Calculated properties

When a (010) slab of monoclinic AgCu2Ni (space group P2_1/m, monoclinic) (6.6 Å thick layer) is calculated with PBEsol, the theoretical VBM–CBM gap is 0.00 eV. When a (10-10) slab of hexagonal AsCaLi (space group P-62m, hexagonal) (12.4 Å thick layer) is calculated with r²SCAN, the VBM depth below vacuum is 3.05 eV. We ran MACE-MPA-0 (machine-learned potential) on a (11-20) slab of trigonal lanthanum yttrium sulfide (space group P3m1, trigonal) (9.0 Å thick layer) and found that its γ_surf is 0.55 J/m2. When a 2D slab of orthorhombic antimony(III) sulfide (space group Pnma, orthorhombic) (2 ML) is calculated with LDA, the theoretical VBM–CBM gap is 1.10 eV. Experiment gives bulk Sb2S3 (orthorhombic stibnite, Pnma) a band gap of 1.7 eV (single crystal, optical absorption). When monoclinic HfSe2Te2Zr (space group C2/m, monoclinic) is calculated with PBE+D3(BJ), the average interlayer spacing is 6.435 angstrom. We ran LDA on neutral Ni on the Al site in rhombohedral nickel monoaluminide (space group R-3m, rhombohedral) (+1.6% biaxial strain in the (0001) plane (cubic {111}), 32-atom supercell) and found that its mean density of states in a window of roughly ±0.4 eV centred on E_F is 0.555 states/eV per atom. We ran PET-OMat-S (machine-learned potential) on cubic ordered Si0.5Sn0.375Ge0.125 (space group P-43m, cubic) and found that its mean atomic volume is 26.4 Å³/atom. We ran PET-OMAD-S (machine-learned potential) on tetragonal In3Ru (space group P4_2/mnm, tetragonal) and found that its formation energy from the elements is -0.15 eV/atom. We ran PBEsol on Y3Si2I (space group P-3m1) and found that its bulk modulus K is 50 GPa. We ran PBEsol on a neutral Se vacancy in GeSc2SeTe3 (space group Imm2) (35-atom cell, from the pure elements) (remark: doubtful) and found that its defect formation energy is 2.50 eV. When trigonal S3Se4Sn4Te (space group P3m1, trigonal) is calculated with revPBE+D3(BJ) (remark: doubtful: it relaxed to a cell whose proportions differ from the given one's by over 8%), the m_e* is 0.32 m₀. When monoclinic Hf5N5O2 (space group C2/m, monoclinic) is calculated with PBE, the mean density of states in a window of roughly ±0.4 eV centred on E_F is 0.112 states/eV per atom.